Computed values

compound  space group  system  functional  remark  calculated band gap [eV]  expt.
TiNbRu2Co2  Imm2  +1.5% biaxial strain in the (010) plane  HSE  -  0.0  -
hexagonal HfRuGe  P-62m, #189  -  HSEsol  -  0.0  -
A15 V3Ga  Pm-3n  -  rVV10  -  0.0  band gap = 0 eV (β, Cr3Si type, a metal, no gap)
monoclinic Al$_7$P$_6$Sb  Cm, #8  at 1 GPa  GGA-PBEsol  -  0.4  -
hexagonal VPd$_3$  P6$_3$/mmc, #194  -  HISS  -  0.0  -
trigonal Lu$_2$O$_3$  P-3m1, #164  on the lattice of Tb2O3  GGA-PBEsol  -  3.4  unstrained Lu2O3 (Ia-3): band gap = 5.5 eV (optical edge)
La4Sn3  R-3  on the lattice of La4Zn3  r²SCAN  -  0.0  -
rhombohedral NbB$_3$  R-3m, #166  -  HSE  -  0.0  -
tetragonal Cu$_3$Bi  I4/mmm, #139  -  HSE  -  0.0  -
hexagonal Hf$_3$Cu$_4$SiGe  P-6, #174  -  SCAN  -  0.0  -
BeCd5Te6  P3m1  on the lattice of BeZn5Te6  TASK  -  2.5  -
orthorhombic La$_4$Pt$_3$Au  Pmm2, #25  -  HSE12s  -  0.0  -
tetragonal KAu$_2$P  I-42d, #122  +1.5% biaxial strain in the (001) plane, other dimensions held  B3LYP  -  1.9  -
tetragonal Re$_2$Co$_2$Pd$_2$GaAl  P-4m2, #115  -  HSE  -  0.0  -
Pt2Mo-type VNi2  Immm  +1.5% shear strain between [010] and [100]  HSE  -  0.0  -
orthorhombic In$_2$Sb$_2$Se$_3$Te$_3$  Imm2, #44  -  GGA-PBEsol  doubtful: it relaxed to a cell whose proportions differ from the given one's by over 8%  0.0  -
triclinic C$_2$H$_6$N$_{10}$S$_2$  P-1, #2  +0.5% biaxial strain in the (001) plane  HSE06+D3  -  3.4  -
AgInTe2  Pca21  -  DFT-LDA  -  0.0  AgInTe2 (I-42d): band gap = 1.0 eV
AuIn2  Fm-3m  +3% biaxial strain in the (110) plane  SCAN  -  0.0  unstrained AuIn2 (Fm-3m): band gap = 0 eV (a metal, no gap)
TaNb2ReS8  P-6m2  -  r²SCAN+D3(BJ)  -  0.0  -
monoclinic HfWO$_4$  C2/m, #12  -  GGA-PBEsol  doubtful: a missing or small moment may come from starting with too little spin, or none  0.0  -
CdI2-type SiS$_2$  -  +2.25% shear strain between [0001] and [11-20]  r²SCANh  -  2.3  -
orthorhombic YAlGeO$_5$  Pbam, #55  +4.5% biaxial strain in the (010) plane, other dimensions held  MS2  -  3.9  -
orthorhombic Al$_3$BAs$_3$Sb  Amm2, #38  -2% uniaxial strain along [001]  r²SCANh  -  1.5  -